Computed values

1. zincblende CdTe, at 2 GPa: DFT (r2SCAN) cell volume per atom 33.7 Å3/atom; vs lab value: CdTe (F-43m) at ambient pressure: volume 34.01 Å³/atom (diffraction)
2. B2 RuAl (Pm-3m, No. 221): DFT (PBEsol) electronic density of states near the Fermi level (within about 0.2 eV) 0.773 states/eV per atom, average band velocity magnitude at EF 5.698 10⁵ m/s, free-carrier plasma energy averaged over all directions 7.904 eV, direction-averaged ρλ 5.511 10⁻¹⁶ Ω m²
3. ordered Zr0.5Hf0.5Ru (Fm-3m, No. 225): AM05 formation energy -0.69 eV/atom
4. Sb2Se2Te (R-3m, No. 166), +3% shear strain between [11-20] and [0001]: HSE06+D3 (remark: without LO-TO splitting) top zone-centre optical mode 206 cm^-1
5. Ti2InC MAX phase, -1.5% uniaxial strain along [0001]: PET-OMat-S (machine-learned potential) cell volume per atom 15.0 Å3/atom
6. GeAs2Te4 (R-3m, No. 166): rVV10 calculated Eg 0.19 eV
7. ZrO2 (R-3m, No. 166): rVV10 cell volume per atom 13.8 Å3/atom; vs lab value: ZrO2 (P21/c): volume 11.73 Å³/atom (298 K, diffraction)
8. In4AlAs5 (I-4m2): DFT (PBEsol) softest optical mode frequency at q = 0 (negative if unstable) 43.16 cm^-1
9. hcp Ru (P63/mmc), -3% uniaxial strain along [11-20]: hybrid DFT (HSE06) cell volume per atom 13.0 Å3/atom; vs lab value: unstrained Ru (P63/mmc): volume 13.57 Å³/atom (diffraction)
10. Ti5AgAl4 (P4/mmm): r²SCAN+rVV10 electronic density of states near the Fermi level (within about 0.2 eV) 0.814 states/eV per atom
11. HgCdSTe (R3m): DFT (r2SCAN) formation energy -0.38 eV/atom
12. Cd3Se2Te (P3m1, No. 156): DFT (r2SCAN) softest optical mode frequency at q = 0 (negative if unstable) 27.46 cm^-1
13. Al3NAs2 (P3m1, No. 156): SG4 softest optical mode frequency at q = 0 (negative if unstable) 40.78 cm^-1
14. HfPdZnSi2 (I-4m2): DFT (r2SCAN) bulk resistivity at room temperature 37.8 uOhm cm
15. Au2ZnSnSe3S (Cm, No. 8): DFT (r2SCAN) cell volume per atom 25.1 Å3/atom
16. WMo2S2Se4 (Cm, No. 8): optB88-vdW cell volume per atom 20.4 Å3/atom